Computed values

RhAl3 [P4/mmm]
functional: WC
E_form: -0.49 eV per atom

Pt2GeSi [Pmn21], (100) surface, 7.3 Å film
functional: DFT-PBE
workfunction: 4.75 eV

NaC [Immm]
functional: DFT-r2SCAN
V/N: 17.6 Å³/atom
experiment: volume 18.05 Å³/atom (diffraction)

W3MoS6Se2 [Cm], neutral S_Se defect (next to 3 W), 36-atom supercell, referenced to the pure elements
functional: DFT (LDA)
remark: doubtful: it includes the strain energy of another functional's geometry
defect formation enthalpy ΔHf: -0.62 eV

Na3ICl2 [C2/c]
functional: SevenNet-0 (machine-learned potential)
bulk modulus K: 18 GPa

In2AsP [P-4m2]
functional: GFN1-xTB (tight binding)
θD from elastic constants: 211.5 K

In2AlSb2As [P3m1], (11-20) slab, 6.6 Å thick layer
functional: r2SCAN+rVV10
remark: doubtful: it includes the strain energy of another functional's geometry
surface energy γ: 0.65 J m-2

Hf3S2Se2Te2, sheet
functional: DFT-r2SCAN
density of states within about 0.4 eV of the Fermi energy: 0.106 states/eV per atom

HgMg4S5 [Cm], Br_S defect (site 2 of 5), 1 of 15 replaced
functional: DFT-HSE06
remark: doubtful
total spin magnetic moment of the cell: 0.500 μ_B
largest local magnetic moment (spin contribution): 0.093 μ_B

Si3GeC2O4 [C2], 2D form, 2-layer
functional: DFT (LDA)
calculated bandgap: 1.50 eV

BaSi2 [Fddd]
functional: PET-OMat-S (machine-learned potential)
V/N: 25.8 Å³/atom
experiment: BaSi2 (P-3m1): volume 25.20 Å³/atom (diffraction)

BaCaRe2H18 [P-3m1]
functional: DFT (LDA)
calculated bandgap: 3.37 eV

YGa2 [P6/mmm], neutral V_Y defect, Ga-rich limit, 24-atom supercell
functional: DFT-r2SCAN
defect formation enthalpy ΔHf: 1.81 eV

InI [Cmcm], (001) surface, 14.1 Å film
functional: BLYP
calculated min. direct gap: 1.665 eV

cubic BaTiO3
functional: DFT-PBEsol
unit-cell parameter a: 3.984 Å
mass density: 6.122 g/cm3
mean nearest-neighbour (NN) spacing: 2.157 Å
mean separation ⟨d⟩ between barium and its 12 closest neighbors: 2.817 Å
experiment: a = 4.012 Å (cubic perovskite, phase stable above 393 K), density 6 g/cm³ (cubic perovskite, approximate)

hexagonal RhB, (10-10) slab, 5.8 Å thick layer
functional: DFT-r2SCAN
workfunction: 4.38 eV

GeBiSbTe4 [R3m], 2D form, 2-layer
functional: DFT (LDA)
calculated min. direct gap: 0.492 eV
experiment: bulk GeBiSbTe4 (trigonal, R-3m): band gap 0.2 eV

Pd2GeSi [Pmn21]
functional: DFT-PBE
V/N: 15.8 Å³/atom

B1 HfC, (001) slab, 16.1 Å thick layer
functional: DFT-PBEsol
workfunction: 4.21 eV
experiment: HfC (Fm-3m): work function 3.47 eV (298 K)

W3MoS8 [Pmm2], Nb_W defect (site 2 of 3), 1 of 6 replaced
functional: r2SCAN+D3(BJ)
substitution energy E_sub: -0.87 eV

C49 HfSi2 [Cmcm]
functional: DFT-PBEsol
density of states within about 0.2 eV of the Fermi energy: 0.228 states/eV per atom

NiAg3Al6 [P-3m1]
functional: DFT-PBE
E_form: -0.11 eV per atom

PtCoO2 [R-3m], (11-20) slab, 7.0 Å thick layer
functional: DFT-PBEsol
density of states within about 0.2 eV of the Fermi energy: 0.549 states/eV per atom
spin polarization near the Fermi level: -32.95 %
largest local magnetic moment (spin contribution): 1.451 μ_B

Y2TaNbO8 [C2], neutral Nb_Y defect (site 1 of 2), supercell of 24 atoms
functional: DFT-PBEsol
remark: doubtful: the moment doesn't fit the electron count, so bands are partly filled on this k-mesh
total spin magnetic moment of the cell: 1.663 μ_B
largest local magnetic moment (spin contribution): 0.987 μ_B

cubic BaZrO3, neutral Ba_i defect, 40-atom supercell, referenced to the pure elements
functional: revTPSS
remark: doubtful: it includes the strain energy of another functional's geometry
defect formation enthalpy ΔHf: 10.74 eV

monoclinic LiBO2, (010) slab, 8.7 Å thick layer
functional: DFT-r2SCAN
E_vac − E_CBM: 0.73 eV

CsI3 [Pnma], (001) slab, 10.5 Å thick layer
functional: HSE06@PBE
valence band maximum below the vacuum level: 6.56 eV

Sb4SeTe5, 2D form
functional: HSE06@PBE
E_vac − E_CBM: 4.07 eV

VNbO4 [I41md], W_Nb defect, 25% W-doped
functional: DFT-HSE06
total spin magnetic moment of the cell: 9 μ_B
largest local magnetic moment (spin contribution): 1.629 μ_B

SnSi2Ge3 [P3m1], Bi_Ge defect (next to 1 Si and 3 Sn), 1 of 12 replaced
functional: PET-OMat-S (machine-learned potential)
substitution energy E_sub: 1.19 eV

Pt [Fm-3m], neutral H interstitial, 27-atom cell
functional: RPBE
density of states within about 0.4 eV of the Fermi energy: 1.391 states/eV per atom

AlTaO4 [C2/m], (100) slab, 17.4 Å thick layer
functional: DFT-r2SCAN
surface energy γ: 1.69 J m-2